{"compound": "MgInAlO4", "space_group": "R3m", "system": "Sc substituting for Mg, 1 in 4", "method": "PBE", "a [Å]": 3.348, "cell length c [Å]": 25.65, "average distance from the dopant site to its 4 nearest neighbors [Å]": 2.008, "relative change in volume per atom [%]": 2.988}
{"compound": "CdI2-type platinum diselenide", "system": "atomically thin sheet, 1 ML", "method": "PBE", "remark": "doubtful: it includes the strain energy of another functional's geometry", "cleavage energy Ecl [J m-2]": -0.15}
{"compound": "tetragonal HfO2 (hafnia)", "space_group": "P42/nmc, #137", "measured": "HfO2 (P21/c): volume = 11.53 Å³/atom (diffraction)", "method": "revPBE", "mean atomic volume [Å^3/atom]": 11.5}
{"compound": "monoclinic Ge3Sn4(001) slab", "space_group": "C2/m, #12", "system": "12.1 Å slab", "method": "PBEsol", "mean NN distance [Å]": 2.809, "z_max − z_min of the slab's atomic positions [Å]": 10.06, "shortest interatomic contact [Å]": 2.699}
{"compound": "orthorhombic MoSe4W", "space_group": "Pmmn, #59", "system": "atomically thin sheet, 3L", "measured": "bulk MoSe4W (alloy, P63/mmc): smallest direct gap = 1.6 eV (80 K, reflectance)", "method": "PBE0@PBE", "computed smallest direct gap [eV]": 2.358}
{"compound": "trigonal C4MoSi3", "space_group": "P3m1, #156", "system": "neutral V_Si center (site 3 of 3), 32-atom cell, chemical potentials of the pure elements", "method": "PBE", "remark": "doubtful: it includes the strain energy of another functional's geometry", "ΔEf [eV]": 5.36}
{"compound": "monoclinic ZnSnO3 (zinc metastannate)", "space_group": "C2/m, #12", "system": "(100) face, 6.3 Å slab", "measured": "ZnSnO3 (phase not stated): band gap = 3.5 eV (1e+20 carriers per cm³)", "method": "HSE06@PBE", "computed band gap [eV]": 2.22}
{"compound": "rhombohedral PbS2Sn", "space_group": "R-3m, #166", "system": "neutral V_Sn center, 28-atom cell, chemical potentials of the pure elements", "method": "PBEsol", "remark": "doubtful: it includes the strain energy of another functional's geometry", "ΔEf [eV]": 1.55}
{"compound": "BiSb3Se4Te2", "system": "sheet", "method": "r2SCAN", "a [Å]": 4.140, "length of lattice vector b [Å]": 7.241, "z_max − z_min of the atomic positions [Å]": 7.292}
{"compound": "PtTe2", "space_group": "P-3m1", "system": "neutral Pt interstitial, 27-atom cell, Te-rich", "method": "PET-OMat-S (machine-learned potential)", "remark": "doubtful: it includes the strain energy of another functional's geometry", "ΔEf [eV]": 2.77}
{"compound": "tetragonal AlN2Sc", "space_group": "P4/mmm, #123", "method": "vdW-DF2", "Debye temperature from elastic constants [K]": 906.4}
{"compound": "Hf3MoW2N6", "space_group": "P-62m", "method": "r2SCAN", "mass density [g/cm3]": 13.88, "mean NN distance [Å]": 2.179, "a [Å]": 5.119, "cell length c [Å]": 5.708, "average bond length from W to its 6 closest atoms [Å]": 2.135, "average bond length from Mo to its 6 closest atoms [Å]": 2.170}
{"compound": "Nb4NiSn", "space_group": "P4/mcc", "method": "PW91", "DOS within ~0.4 eV of EF [states/eV per atom]": 0.939}
{"compound": "rhombohedral Tl2O (thallous oxide)", "space_group": "R-3m, #166", "system": "atomically thin sheet, 1 ML", "method": "SevenNet-l3i5+D3(BJ) (machine-learned potential)", "cleavage energy Ecl [J m-2]": 0.40}
{"compound": "zinc-blende aluminum arsenide(110) slab", "system": "16.2 Å slab", "method": "PBEsol+D3(BJ)-ATM", "surface energy [J m-2]": 1.06}
{"compound": "SnGeSi14", "space_group": "Cm", "method": "PBE", "remark": "doubtful: it includes the strain energy of another functional's geometry", "formation energy [eV/atom]": 0.05}
{"compound": "tetragonal Na3AsS4 (sodium thioarsenate)", "space_group": "P-421c, #114", "system": "(001) face, 7.2 Å slab", "method": "rev-vdW-DF2", "computed band gap [eV]": 2.04}
{"compound": "vanadium dioxide(R)", "system": "(100) face, 11.3 Å slab", "measured": "VO2 (P21/c): work function = 4.81 eV", "method": "PBEsol", "work function [eV]": 5.73}
{"compound": "trigonal Li3Mg2", "space_group": "P3m1, #156", "system": "Cu_Li center (site 2 of 6), 1-in-24 replacement", "method": "PBEsol", "a [Å]": 3.081, "cell length c [Å]": 24.85, "average distance from the dopant site to its 12 nearest neighbors [Å]": 2.945, "relative change in volume per atom [%]": -2.552}
{"compound": "C2SiTi3 MAX phase", "system": "N_C center, dopant: N, 25%", "method": "LAK", "DOS within ~0.4 eV of EF [states/eV per atom]": 0.330}
{"compound": "tetragonal GeSiW", "space_group": "I4mm, #107", "method": "PBE", "DOS within ~0.4 eV of EF [states/eV per atom]": 0.200}
{"compound": "fluorite-type PtSn2(111) slab", "system": "3.7 Å slab", "method": "PBE", "computed band gap [eV]": 0.00}
{"compound": "monoclinic Al3IrRh2(001) slab", "space_group": "C2/m, #12", "system": "6.3 Å slab", "method": "PBEsol", "surface energy [J m-2]": 2.15}
{"compound": "monoclinic Hf2S2Se4Zr", "space_group": "Cm, #8", "system": "atomically thin sheet, 2L", "method": "rVV10", "hole effective mass (harmonic mean over directions) [m_0]": 0.211}